First-principles data

TaWN2 (Imm2) / PBE / unit-cell parameter a: 2.924 Å / b lattice parameter: 5.777 Å / c-axis length: 5.041 Å / calculated density: 15.32 g cm⁻³ / average nearest-neighbour interatomic distance: 2.206 Å / shortest W–neighbor distance in the first coordination shell: 2.204 Å
Gd2CO5 (Cmcm) / PBE+U / unit-cell parameter a: 3.864 Å / b lattice parameter: 6.991 Å / c-axis length: 15.42 Å
Nb4Ni2C (Fd-3m) / PBE / unit-cell parameter a: 11.73 Å [experiment: a = 11.62 Å (eta (filled Ti2Ni type))]
Ir5Sn7 (I4mm), -3% biaxial strain in the (001) plane / PBE / unit-cell parameter a: 8.405 Å / c-axis length: 6.713 Å / calculated density: 12.55 g cm⁻³ / average nearest-neighbour interatomic distance: 2.629 Å / shortest Sn–neighbor distance in the first coordination shell: 2.576 Å / maximum distance from Sn to its first-shell neighbors: 3.356 Å
AgAlSeTe (Cc), -2.4% biaxial strain in the (001) plane / PBE / unit-cell parameter a: 8.583 Å / b lattice parameter: 8.589 Å / c-axis length: 7.298 Å / calculated density: 5.106 g cm⁻³ / average nearest-neighbour interatomic distance: 2.540 Å / shortest Ag–neighbor distance in the first coordination shell: 2.663 Å
TiAl (P4/nmm), +3% uniaxial strain along [110] / PBEsol / unit-cell parameter a: 2.970 Å / c-axis length: 7.344 Å / calculated density: 3.838 g cm⁻³ / average nearest-neighbour interatomic distance: 2.729 Å / shortest Ti–neighbor distance in the first coordination shell: 2.729 Å / maximum distance from Ti to its first-shell neighbors: 2.970 Å [experiment: unstrained TiAl (P4/mmm): density = 3.91 g/cm³]
Ga2AlP3 (I-4m2), +0.75% biaxial strain in the (001) plane / PBEsol / unit-cell parameter a: 3.883 Å / c-axis length: 16.21 Å / calculated density: 3.523 g cm⁻³ / average nearest-neighbour interatomic distance: 2.365 Å / shortest Ga–neighbor distance in the first coordination shell: 2.363 Å / maximum distance from Ga to its first-shell neighbors: 2.366 Å
Ge2VSbTe5 (P3m1) / rev-vdW-DF2 / unit-cell parameter a: 4.160 Å / c-axis length: 16.67 Å / calculated density: 6.355 g cm⁻³ / average nearest-neighbour interatomic distance: 2.876 Å / shortest Ge–neighbor distance in the first coordination shell: 2.886 Å / maximum distance from Ge to its first-shell neighbors: 3.090 Å
NbW6MoPt4 (Pm), -1% biaxial strain in the (010) plane / PBEsol / unit-cell parameter a: 4.692 Å / b lattice parameter: 4.512 Å / c-axis length: 8.717 Å / calculated density: 18.65 g cm⁻³ / average nearest-neighbour interatomic distance: 2.658 Å / shortest Pt–neighbor distance in the first coordination shell: 2.617 Å
wurtz-stannite Li2CdSnS4, +2.4% biaxial strain in the (001) plane / PBEsol / unit-cell parameter a: 8.132 Å / b lattice parameter: 7.101 Å / c-axis length: 6.376 Å / calculated density: 3.367 g cm⁻³ / average nearest-neighbour interatomic distance: 2.430 Å / shortest Li–neighbor distance in the first coordination shell: 2.423 Å [experiment: Li2CdSnS4 (Pmn21): a = 7.955, b = 6.968, c = 6.489 Å (296 K, diffraction, on the paper's own axes)]
Bi2Mn2Fe2O9 (P21/c) / PBE+U / unit-cell parameter a: 5.984 Å / b lattice parameter: 8.885 Å / c-axis length: 8.158 Å / cell angle beta (conventional cell): 90.30 degrees
chalcopyrite ZnGeAs2 (I-42d), -1.5% biaxial strain in the (110) plane / PBEsol / unit-cell parameter a: 5.648 Å / c-axis length: 11.03 Å / calculated density: 5.439 g cm⁻³ / average nearest-neighbour interatomic distance: 2.416 Å / shortest As–neighbor distance in the first coordination shell: 2.414 Å / maximum distance from As to its first-shell neighbors: 2.438 Å [experiment: unstrained ZnGeAs2 (chalcopyrite, I-42d): a = 5.672, c = 11.153 Å (298 K), density = 5.32 g/cm³]
ordered In0.75Ga0.25Se0.75S0.25 (P3m1) / PBE+D3(BJ) / unit-cell parameter a: 3.918 Å / c-axis length: 16.40 Å / calculated density: 5.203 g cm⁻³ / average nearest-neighbour interatomic distance: 2.581 Å / shortest Ga–neighbor distance in the first coordination shell: 2.527 Å / maximum distance from Ga to its first-shell neighbors: 2.617 Å
MnO2 (P4_2nm), -3% biaxial strain in the (001) plane / PBE / unit-cell parameter a: 4.305 Å / c-axis length: 2.940 Å / calculated density: 5.298 g cm⁻³ / average nearest-neighbour interatomic distance: 1.864 Å / shortest Mn–neighbor distance in the first coordination shell: 1.864 Å / maximum distance from Mn to its first-shell neighbors: 1.902 Å [experiment: unstrained MnO2 (phase not stated): density = 5026 kg/m³ (298 K)]
Na3Fe3NiO8 (R-3m) / PBEsol (remark: doubtful) / unit-cell parameter a: 5.694 Å / c-axis length: 15.91 Å / calculated density: 4.719 g cm⁻³ / average nearest-neighbour interatomic distance: 1.993 Å / shortest Fe–neighbor distance in the first coordination shell: 1.906 Å / maximum distance from Fe to its first-shell neighbors: 1.936 Å
Tb3IrNi2Ga8 (Immm) / PBE / unit-cell parameter a: 4.159 Å / b lattice parameter: 9.846 Å / c-axis length: 12.07 Å
Ge5Si9 (C2) / PBE / unit-cell parameter a: 12.46 Å / b lattice parameter: 5.572 Å / c-axis length: 8.809 Å / calculated density: 3.379 g cm⁻³ / average nearest-neighbour interatomic distance: 2.396 Å / cell angle beta (conventional cell): 98.13 degrees
TaW (Cmme), -1% biaxial strain in the (100) plane / r2SCAN / unit-cell parameter a: 3.258 Å / b lattice parameter: 4.574 Å / c-axis length: 8.979 Å / calculated density: 18.11 g cm⁻³ / average nearest-neighbour interatomic distance: 2.735 Å / shortest Ta–neighbor distance in the first coordination shell: 2.772 Å
GaAl2 (P-3m1), -2.4% biaxial strain in the (0001) plane / PBEsol / unit-cell parameter a: 2.795 Å
TiFeGe (Ima2) / PBE / unit-cell parameter a: 7.087 Å / b lattice parameter: 10.94 Å / c-axis length: 6.390 Å
In5GaP6 (P3m1), -0.75% uniaxial strain along [0001] / PBEsol / unit-cell parameter a: 4.114 Å / c-axis length: 19.98 Å / calculated density: 4.703 g cm⁻³ / average nearest-neighbour interatomic distance: 2.492 Å / shortest Ga–neighbor distance in the first coordination shell: 2.347 Å / maximum distance from Ga to its first-shell neighbors: 2.468 Å
Ge2STe (Cm), +1.2% uniaxial strain along [100] / PBE (remark: doubtful) / unit-cell parameter a: 7.621 Å
VHfTaC3 (P3m1), +1.5% biaxial strain in the (0001) plane / PBE / unit-cell parameter a: 3.198 Å / c-axis length: 30.19 Å / calculated density: 11.09 g cm⁻³ / average nearest-neighbour interatomic distance: 2.210 Å / shortest C–neighbor distance in the first coordination shell: 2.167 Å / maximum distance from C to its first-shell neighbors: 2.325 Å
AgVTe3O12 (P2) / PBE+U / unit-cell parameter a: 5.180 Å / b lattice parameter: 8.461 Å / c-axis length: 5.273 Å / cell angle beta (conventional cell): 94.60 degrees
NiS (Fm-3m) / PBE / unit-cell parameter a: 4.738 Å / calculated density: 5.669 g cm⁻³ / average nearest-neighbour interatomic distance: 2.369 Å / shortest Ni–neighbor distance in the first coordination shell: 2.369 Å / maximum distance from Ni to its first-shell neighbors: 2.369 Å [experiment: NiS (rhombohedral, R3m): density = 5.374 g/cm³ (calculated from X-ray cell)]
RbPb2I5 (I4/mcm), +0.75% biaxial strain in the (110) plane / PBEsol / unit-cell parameter a: 8.878 Å / c-axis length: 15.56 Å / calculated density: 6.142 g cm⁻³ / average nearest-neighbour interatomic distance: 3.243 Å / shortest Pb–neighbor distance in the first coordination shell: 3.131 Å / maximum distance from Pb to its first-shell neighbors: 3.504 Å
PbZnTe2 (R-3m), at 1 GPa / r2SCAN / unit-cell parameter a: 4.266 Å / c-axis length: 21.50 Å / calculated density: 7.758 g cm⁻³ / average nearest-neighbour interatomic distance: 2.975 Å / shortest Zn–neighbor distance in the first coordination shell: 2.896 Å / maximum distance from Zn to its first-shell neighbors: 2.896 Å
GeSb2SeTe3, two-dimensional structure / PBEsol / unit-cell parameter a: 4.126 Å / average nearest-neighbour interatomic distance: 2.898 Å / thickness between the outermost atoms: 10.84 Å / shortest Se–neighbor distance in the first coordination shell: 2.645 Å / maximum distance from Se to its first-shell neighbors: 2.645 Å
AlB7N8 (Pmm2), at 2 GPa / PBE+D3(BJ) / unit-cell parameter a: 2.570 Å / b lattice parameter: 12.64 Å / c-axis length: 4.521 Å / calculated density: 2.427 g cm⁻³ / average nearest-neighbour interatomic distance: 1.473 Å / shortest B–neighbor distance in the first coordination shell: 1.328 Å
Ge2Sb2Se2Te3 (Cm), -1.2% biaxial strain in the (001) plane / PBEsol / unit-cell parameter a: 12.91 Å / b lattice parameter: 5.768 Å / c-axis length: 9.211 Å / calculated density: 6.248 g cm⁻³ / average nearest-neighbour interatomic distance: 2.734 Å / shortest Sb–neighbor distance in the first coordination shell: 2.822 Å
CaFeF4 (I4/mcm) / PBEsol / unit-cell parameter a: 5.335 Å / c-axis length: 10.63 Å / calculated density: 3.775 g cm⁻³ / average nearest-neighbour interatomic distance: 2.054 Å / shortest Fe–neighbor distance in the first coordination shell: 1.999 Å / maximum distance from Fe to its first-shell neighbors: 1.999 Å
CaCoNiAs2 (I-4m2), -2% biaxial strain in the (110) plane / PBEsol / unit-cell parameter a: 4.007 Å / c-axis length: 9.815 Å / calculated density: 6.490 g cm⁻³ / average nearest-neighbour interatomic distance: 2.461 Å / shortest Ni–neighbor distance in the first coordination shell: 2.312 Å / maximum distance from Ni to its first-shell neighbors: 2.312 Å